First-principles data

| Formula | Space group | System | Theory | Remark | Result | observed |
|---|---|---|---|---|---|---|
| PtTe | R-3m, #166 | (10-11) facet, t_film = 10.1 Å | PBE | doubtful | electronic density of states near the Fermi level (within about 0.2 eV) 0.532 states/eV per atom | - |
| Y3ScGaInN6 | Cm, #8 | - | MACE-MPA-0 (machine-learned potential) | - | incompressibility 121 GPa | - |
| tetragonal AgI | P4/nmm | sheet, 3 layers | HSE06 | - | calculated Eg 2.5 eV | bulk AgI (P63mc): band gap = 2.8 eV |
| TaNb | Cmmm, #65 | (010) facet, t_film = 9.3 Å | PBE | doubtful: it includes the strain energy of another functional's geometry | γ_surf 2.2 J/m² | - |
| InGa4As4Sb | R3m, #160 | (11-20) facet, t_film = 8.3 Å | PET-OMat-S+D3(BJ) (machine-learned potential) | - | γ_surf 0.7 J/m² | - |
| Ge | P43212, #96 | (001) facet, 10.5 Å thick hydrogen-passivated film | LDA | - | E_vac − E_VBM 4.7 eV | - |
| Sn2Se3S | R-3m, #166 | - | PBE | doubtful | hole effective mass mh* harmonically averaged over directions 0.759 m₀ | - |
| Sr2OS | R-3m, #166 | (11-20) facet, t_film = 4.0 Å | PBE | - | E_vac − E_VBM 4.3 eV | - |
| W2Ta3 | Fmmm, #69 | neutral Ta_W, 35-atom supercell, Ta-rich conditions | r2SCAN+D3(BJ)-ATM | doubtful: it includes the strain energy of another functional's geometry | energy of formation -0.1 eV | - |
| CuZnS2 | P-4m2, #115 | neutral V_Zn, 32-atom supercell, elemental reference states | LDA | doubtful: it includes the strain energy of another functional's geometry | energy of formation 3.5 eV | - |
| YSc2InN4 | I-4m2 | C substituting for N (next to 1 In, 3 Sc and 2 Y), 1 in 16 | r2SCAN | - | energy of substitution 3.9 eV | - |
| WMoS2Te2 | Cm, #8 | - | PBE+D3(BJ) | - | V/N 20 A^3/atom | - |